Computed values

compound, symmetry, case, experimental value, method, remark, volume [Å³/atom]
Rb2SiF6, Fm-3m, -, -, r²SCAN, -, 16.4
beta-cristobalite SiO2, "I-42d, no. 122", -, SiO2 (P3221): volume 12.55 Å³/atom (diffraction), PBEsol, -, 15.3
CuInTe2, I-42d, at 1.5 GPa, CuInTe2 (I-42d) at ambient pressure: volume 29.33 Å³/atom (diffraction), PBEsol, -, 28.8
dolomite CaMgC2O6, -, at 6 GPa, CaMgC2O6 (R-3) at ambient pressure: volume 10.72 Å³/atom (diffraction), PBE, -, 10.5
MgZn2O3, "I-4m2, no. 119", +4.5% strain applied along the [001] axis, -, PBEsol, -, 11.9
Ca3NSb, "Pm-3m, no. 221", -, volume 22.87 Å³/atom (diffraction), PBE+D4, -, 22.8
Nb, Im-3m, -1% uniaxial strain along [110], unstrained Nb (Im-3m): volume 18.07 Å³/atom (diffraction), PET-OMAD-S (machine-learned potential), -, 17.5
rock-salt TaC, Fm-3m, at 10 GPa, TaC (Fm-3m) at ambient pressure: volume 11.04 Å³/atom (diffraction), r²SCAN, -, 10.8
perovskite KVF3, -, -, volume 14.10 Å³/atom (diffraction), PBE, not the ground state, 14.6
3C-SiC, -, -, volume 10.35 Å³/atom (diffraction), GFN1-xTB (tight binding), -, 11.3
B2 TiRu, "Pm-3m, no. 221", -, volume 14.42 Å³/atom (diffraction), PBE+SOC, -, 14.6
ordered K0.75Li0.25I, "Pm-3m, no. 221", -, -, PBE+D3(BJ), -, 39.6
NaTl-type LiCd, "Fd-3m, no. 227", -, -, PET-OMat-S (machine-learned potential), -, 19.2
4H-Ag, -, -, volume 18.04 Å³/atom (diffraction), r²SCAN, -, 17.3
delafossite ScCuO2, "R-3m, no. 166", -, volume 12.75 Å³/atom (diffraction), PET-OMAD-S (machine-learned potential), -, 12.6
orthorhombic CaCl2, Pnnm, -, volume 28.09 Å³/atom (diffraction), PET-OMAD-S (machine-learned potential), doubtful, 27.7
ordered AlSb0.25P0.75, "P-43m, no. 215", -, -, PET-MAD-S 1.6+D3(BJ) (machine-learned potential), -, 22.3
RuCuAl2, P4/mmm, -, -, r2SCAN+SOC, -, 13.1
Rb2Na, P-3m1, -, -, PBEsol, -, 67.3
WC-type MoC, -, -, -, PET-OMat-S (machine-learned potential), -, 10.4
TiCuAl4, "I4/mmm, no. 139", -, -, PBEsol, -, 18.2
B2 IrAl, Pm-3m, at 2.5 GPa, -, PBEsol, -, 13.2
rock-salt NbC, "Fm-3m, no. 225", +3% isotropic strain within the (001) plane, unstrained NbC (Fm-3m): volume 11.16 Å³/atom (diffraction), PBEsol, -, 11.6
InAl2P2As, "I-4m2, no. 119", -, -, PBEsol, -, 22.8